Computed values

formula; space group; theory; remark; result; experimental value
trigonal Fe4 K2 O7; No. 162; PBE; -; "ρ_calc 4.23 g/cc; energy relative to competing phases 32 meV atom⁻¹; cohesive energy 4.73 eV atom⁻¹"; -
K3AuO2; Ibam; HSE06; -; theoretical E_g 3.61 eV; -
triclinic Cr2 Li3 O5; No. 2; r²SCAN+U; -; "ρ_calc 3.99 g/cc; energy relative to competing phases 16 meV atom⁻¹"; -
rhombohedral Co1 La2 Mg1 O6; No. 148; r²SCAN+U; -; "ρ_calc 6.62 g/cc; energy relative to competing phases -25 meV atom⁻¹"; -
tetragonal Ir1 Mn2; No. 141; r2SCAN; -; "ρ_calc 12.14 g/cc; energy relative to competing phases 7 meV atom⁻¹; cohesive energy 4.94 eV atom⁻¹; N(E_F) 0.57 per eV per atom"; -
hexagonal N2 Sc1 Ta1; No. 194; r2SCAN; -; "ρ_calc 9.84 g/cc; energy relative to competing phases -77 meV atom⁻¹; N(E_F) 0.01 per eV per atom"; -
monoclinic Mn1 Ni1 O8 P2; No. 12; r2SCAN; -; largest atom-resolved magnetic moment 2.52 Bohr magnetons; -
orthorhombic B1 H6 Sc1; No. 50; r2SCAN; -; atomic volume 7.2 Å³ per atom; -
HfTiNi2; Fm-3m; r2SCAN; -; magnetic moment per atom 0.00 Bohr magnetons per atom; -
orthorhombic N2 Nd4 S3; No. 58; PBE; 4f moments left out; magnetic moment per atom 0.00 Bohr magnetons per atom; -
tetragonal H4 K2 Mg1; No. 139; PBE; -; magnetic moment per atom 0.00 Bohr magnetons per atom; -
orthorhombic B1 Rh1 Ta1; No. 62; PBE; -; ΔE_f -0.58 eV atom⁻¹; -
pyrite-type PtAs2; -; r²SCAN+rVV10; -; ΔE_f -0.60 eV atom⁻¹; formation enthalpy = -175.7 kJ/mol (powder, 298 K, torsion effusion decomposition pressures)
α-Gd2S3; -; r2SCAN; -; magnetic moment per atom 0.00 Bohr magnetons per atom; -
trigonal Bi1 Br6 Cs2 K1; No. 164; r²SCAN+rVV10; -; "ρ_calc 4.01 g/cc; energy relative to competing phases 37 meV atom⁻¹; cohesive energy 2.96 eV atom⁻¹"; -
ScInF6; Imma; r2SCAN; -; atomic volume 20.8 Å³ per atom; -
BaMg2P2; I4/mmm; r2SCAN; -; "ρ_calc 3.41 g/cc; energy relative to competing phases 31 meV atom⁻¹; cohesive energy 3.55 eV atom⁻¹"; -
orthorhombic I1 O1 Tl3; No. 62; r²SCAN+rVV10; -; "ρ_calc 8.80 g/cc; energy relative to competing phases 85 meV atom⁻¹; cohesive energy 2.89 eV atom⁻¹"; -
tetragonal Al2 Ba1; No. 141; PBE; -; "ρ_calc 3.45 g/cc; energy relative to competing phases 99 meV atom⁻¹; cohesive energy 3.07 eV atom⁻¹; N(E_F) 1.29 per eV per atom"; -
hexagonal Co6 Ge6 Hf1; No. 191; r2SCAN; -; magnetic moment per atom 0.00 Bohr magnetons per atom; -
tetragonal Re3 Si1 Ta4; No. 140; r2SCAN; -; ΔE_f -0.29 eV atom⁻¹; -
NaPuBi2; P4/mmm; HSE06; -; theoretical E_g 0.00 eV; -
Hg3Cd7S8Cl4; Cm; r²SCAN+rVV10; -; ΔE_f -0.74 eV atom⁻¹; -
triclinic K6 Mn7 O18 Sb3; No. 2; r²SCAN+U; -; atomic volume 13.8 Å³ per atom; -